Calculations on tetragonal PtPb$_3$Se$_3$Te in P4/mmm with LAK yield a density of states within about 0.2 eV of the Fermi level of 0.281 states/eV per atom. With rev-vdW-DF2, we obtain for SnZrWSe6 in P3m1 (at 6 GPa) a change in volume of -11.45 %. Calculations on rhombohedral Mo$_2$CoPtSi$_2$ in R-3m with DFT (PBEsol) yield a volume of 15.7 Å³/atom. Calculations on Mo with DFT (PBE) yield a density of states within about 0.2 eV of the Fermi level of 0.623 states/eV per atom and a mean Fermi velocity of 8.035 10⁵ m/s. Calculations on orthorhombic BiSeBr in Pnma (under uniaxial strain of -1.6% in the [100] direction) with PET-OMat-S+D3(BJ) (machine-learned potential) yield a volume of 29.4 Å³/atom. With DFT (LDA), we obtain for trigonal HfVS$_4$ in P-3m1 a magnetic moment of 0.16 μB/atom. With DFT (r2SCAN), we obtain for orthorhombic WCoCuAl in Pmm2 a density of 10.93 g/cm³, a mean distance to the nearest neighbour of 2.463 Å, a lattice constant a of 2.797 Å, a lattice constant b of 2.799 Å, a lattice constant c of 6.466 Å and a mean distance from the W site to its 12 nearest neighbours of 2.731 Å. With DFT (PBEsol), we obtain for cubic Fe$_{15}$Co in Pm-3m ([001] axis strained by +2%, remaining dimensions unchanged) a magnetic moment of 2.27 μB/atom. With DFT (PBEsol), we obtain for monoclinic ordered W$_{0.6}$Mo$_{0.4}$Si$_2$ in C2/m a formation energy of -0.51 eV/atom. Calculations on O3-NaVS$_2$ (in the NaCrS$_2$ lattice) with DFT (PBEsol) yield a density of states within about 0.2 eV of the Fermi level of 1.039 states/eV per atom, a mean Fermi velocity of 0.840 10⁵ m/s, a spin polarisation near the Fermi level of 99.39 % and a largest spin moment on one atom of 1.833 μB. Calculations on 2H-SiC in P6$_3$mc with DFT (PBE) yield a theoretical smallest direct gap of 4.052 eV. Experimentally, SiC (3C, F-43m) has a smallest direct gap of 6.0 eV (298 K). With r2SCAN+rVV10, we obtain for SnZnO2 in P4mm (remark: doubtful: it includes the strain energy of another functional's geometry) a formation energy of -1.35 eV/atom. Calculations on orthorhombic SiSe$_2$ (+0.5% equibiaxial strain in (100)) with r2SCAN+D3(BJ) yield a volume of 28.2 Å³/atom. As measured, unstrained SiSe2 (Ibam) has a volume of 28.25 Å³/atom (diffraction). With DFT (PBE), we obtain for tetragonal Sr$_2$ScS$_3$F in I4mm (pressure: 3 GPa) a lattice constant a of 4.912 Å, a lattice constant c of 13.60 Å, a density of 3.394 g/cm³, a mean distance to the nearest neighbour of 2.418 Å, a shortest distance from F to its first shell of neighbours of 2.187 Å and a longest distance from F to its first shell of neighbours of 2.409 Å. With optB88-vdW, we obtain for antifluorite Mg2Sn in Fm-3m a density of states within about 0.2 eV of the Fermi level of 0.080 states/eV per atom, a shear modulus (Hill average) of 29.49 GPa, a Young's modulus (Hill average) of 71.48 GPa, an elastic constant C11 of 75.12 GPa, an elastic constant C12 of 24.43 GPa and an elastic constant C44 of 32.63 GPa. In the lab, it shows a shear modulus of 34.2 GPa (Voigt average from measured stiffnesses), a C11 of 82.4 GPa (sound velocities), a C12 of 20.8 GPa (sound velocities) and a C44 of 36.6 GPa. With DFT (PBE), we obtain for CaBaTi2O6 in P4/mmm a volume of 12.4 Å³/atom.